Simulation summary

1. Ru5GeSi4(110) surface in P4/mmm, t_film = 6.2 Å: PET-OMAD-S (machine-learned potential) surface energy σ 1.71 J m⁻²
2. magnesium orthovanadate in Cmce, W_Mg center (site 1 of 2), substituted fraction x = 1/6: v2-sregTM calculated widest DOS gap near the Fermi level EF 2.060 eV, calculated E_LUMO − E_HOMO 0.000 eV [observed: undoped Mg3V2O8 (Cmce): optical gap 3.85 eV (fundamental absorption boundary, optical absorption)]
3. AuCu4(010) surface in Immm, t_film = 5.3 Å: PBEsol density of states within about 0.2 eV of the Fermi energy 0.300 states/eV per atom
4. CaFe2Al3 in Cmcm, N_i (q = 0) center, supercell of 24 atoms: PBEsol largest atomic shift in the host crystal 0.324 Å
5. CaScPt2Al in I-4m2, Al_Sc (q = 0) center, supercell of 25 atoms: SOGGA density of states within about 0.4 eV of the Fermi energy 0.527 states/eV per atom
6. orthorhombic erbium manganite(001) surface, t_film = 5.2 Å: HSE06 calculated electronic band gap 3.00 eV [observed: bulk ErMnO3 (P63cm): optical gap 1.35 eV (powder, absorption edge)]
7. Rb3Lu2ScPo6 in C2/m: LC-ωPBE average volume per atom 37.3 Å³ per atom
8. Ti2PtSi2 in P4/mbm, B_i (q = 0) center, vs. pure elements, 30 atoms/cell: optB88-vdW (remark: doubtful: it includes the strain energy of another functional's geometry) E_form 0.98 eV
9. Hf2NbSe2Te4 in P3m1, V_Te (q = 0) center (site 4 of 4), supercell of 36 atoms: r2SCAN+D3(BJ)+SOC density of states within about 0.4 eV of the Fermi energy 0.419 states/eV per atom
10. Zr3WN6 in Cmc2_1, V_Zr (q = 0) center (site 1 of 2), vs. pure elements, 40 atoms/cell: PBEsol E_form 12.36 eV
11. La2Rh3Zn(10-10) surface in P6_3/mmc, t_film = 9.6 Å: PET-OMat-S (machine-learned potential) surface energy σ 1.06 J m⁻²
12. TiVO3 in R32: r2SCAN maximum local spin moment 1.839 μB